| compound | space group | system | functional | cell volume per atom [Å3/atom] | measured |
|---|---|---|---|---|---|
| low quartz (silica) | - | -1% uniaxial strain along [0001] | MACE-MPA-0 (machine-learned potential) | 13.3 | unstrained SiO2 (P3221): volume 12.54 Å³/atom (diffraction) |
| Co | Fm-3m | - | PW91 | 10.9 | volume 11.13 Å³/atom (291 K, diffraction) |
| Fe1 Mn3 Si4 | R3, No. 146 | - | SevenNet-l3i5 (machine-learned potential) | 11.4 | - |
| Cl1 Cu3 S3 Te1 | R3m, No. 160 | +1.6% biaxial strain in the (0001) plane | SevenNet-0 (machine-learned potential) | 20.9 | unstrained Cl1 Cu3 S3 Te1 (R3m): volume 20.25 Å³/atom (diffraction) |
| C4 Pb1 Sn1 Ta4 | P3m1, No. 156 | - | MACE-MPA-0 (machine-learned potential) | 16.7 | - |
| chalcopyrite CuGaSe2 | I-42d | at 2 GPa | DFT (r2SCAN) | 21.2 | CuGaSe2 (I-42d) at ambient pressure: volume 21.76 Å³/atom (293 K, diffraction) |
| Al1 Ga1 In2 O6 | R3, No. 146 | +1.5% uniaxial strain along [11-20] | MACE-MPA-0+D3(BJ) (machine-learned potential) | 10.8 | - |
| C6 Hf1 Si5 | P3m1, No. 156 | - | DFT (PBEsol) | 11.2 | - |